Simulation summary

We ran GGA-PBEsol on tungsten ruthenium palladium silicide (W2RuPd2Si4) (space group P3m1, trigonal) and found that its elastic constant C33 is 259.1 GPa, its elastic constant C44 is 55.92 GPa, its Poisson's ratio (Hill average) is 0.371, its longitudinal speed of sound in a polycrystal is 5.241 km/s, its transverse speed of sound in a polycrystal is 2.372 km/s and its elastic Debye temperature is 314.9 K.
We ran GGA-PBEsol on intermetallic Mn5Pt (space group P-62m, hexagonal) and found that its elastic constant C33 is 589.9 GPa, its elastic constant C44 is 161.7 GPa, its Poisson's ratio (Hill average) is 0.289, its longitudinal speed of sound in a polycrystal is 6.630 km/s, its transverse speed of sound in a polycrystal is 3.610 km/s and its elastic Debye temperature is 537.7 K.
When TlSe-type TlInSe2 is calculated with GGA-PBEsol, the elastic constant C33 is 78.83 GPa, the elastic constant C44 is 12.94 GPa, the Poisson's ratio (Hill average) is 0.288, the longitudinal speed of sound in a polycrystal is 2.615 km/s, the transverse speed of sound in a polycrystal is 1.427 km/s and the elastic Debye temperature is 157.6 K. In the lab, it shows a C33 of 83.54 GPa (single crystal, ultrasonic pulse-echo overlap) and a C44 of 11.88 GPa (single crystal, ultrasonic pulse-echo overlap).
When Li2Lu2Pd2SiGe (space group R3m, rhombohedral) is calculated with GGA-PBEsol, the elastic constant C33 is 200.1 GPa, the elastic constant C44 is 41.46 GPa, the Poisson's ratio (Hill average) is 0.304, the longitudinal speed of sound in a polycrystal is 4.376 km/s, the transverse speed of sound in a polycrystal is 2.320 km/s and the elastic Debye temperature is 307.8 K.
We ran rVV10 on lead nickel bromide (PbNi2Br6) (space group P-31m, trigonal) and found that its elastic constant C33 is 27.99 GPa, its elastic constant C44 is 1.79 GPa, its largest spin moment on one atom is 1.419 μB and its Poisson's ratio (Hill average) is 0.365.
We ran r²SCAN on NaCd2AlTe4 (space group I-42m) and found that its elastic constant C33 is 37.00 GPa, its elastic constant C44 is 16.23 GPa, its Poisson's ratio (Hill average) is 0.356, its longitudinal speed of sound in a polycrystal is 3.222 km/s, its transverse speed of sound in a polycrystal is 1.522 km/s and its elastic Debye temperature is 156.5 K.
When potassium aluminum hydride (K2AlH5) (space group P4/mmm, tetragonal) is calculated with HSE, the elastic constant C33 is 62.79 GPa, the elastic constant C44 is 15.37 GPa, the Poisson's ratio (Hill average) is 0.209, the longitudinal speed of sound in a polycrystal is 5.293 km/s, the transverse speed of sound in a polycrystal is 3.210 km/s and the elastic Debye temperature is 423.4 K.
We ran r2SCAN+D3(BJ) on 2H-NbSe2 (space group P63/mmc) (remark: doubtful: a label or description may not fit the structure that was computed) and found that its elastic constant C33 is 50.40 GPa and its elastic constant C44 is 7.45 GPa. When it is measured, the C33 is 42 GPa (inelastic neutron scattering) and the C44 is 19 GPa.
When MgSc2GeO6 (space group R3, rhombohedral) is calculated with GGA-PBEsol, the elastic constant C33 is 234.5 GPa, the elastic constant C44 is 85.26 GPa, the Poisson's ratio (Hill average) is 0.285, the longitudinal speed of sound in a polycrystal is 7.960 km/s, the transverse speed of sound in a polycrystal is 4.368 km/s and the elastic Debye temperature is 660.2 K.
When intermetallic LaCdPb (space group P6_3mc, hexagonal) is calculated with GGA-PBEsol, the elastic constant C33 is 70.00 GPa, the elastic constant C44 is 37.69 GPa, the Poisson's ratio (Hill average) is 0.277, the longitudinal speed of sound in a polycrystal is 3.175 km/s, the transverse speed of sound in a polycrystal is 1.765 km/s and the elastic Debye temperature is 193.4 K.
We ran r²SCAN on intermetallic ScNiGa5 (space group P4/mmm, tetragonal) and found that its elastic constant C33 is 177.9 GPa, its elastic constant C44 is 38.63 GPa, its Poisson's ratio (Hill average) is 0.283, its longitudinal speed of sound in a polycrystal is 4.926 km/s, its transverse speed of sound in a polycrystal is 2.709 km/s and its elastic Debye temperature is 357.1 K.
When strontium platinum germanide (Sr2PtGe) (space group R3m, rhombohedral) is calculated with HSE, the elastic constant C33 is 23.01 GPa, the elastic constant C44 is 2.67 GPa and the Poisson's ratio (Hill average) is 0.301.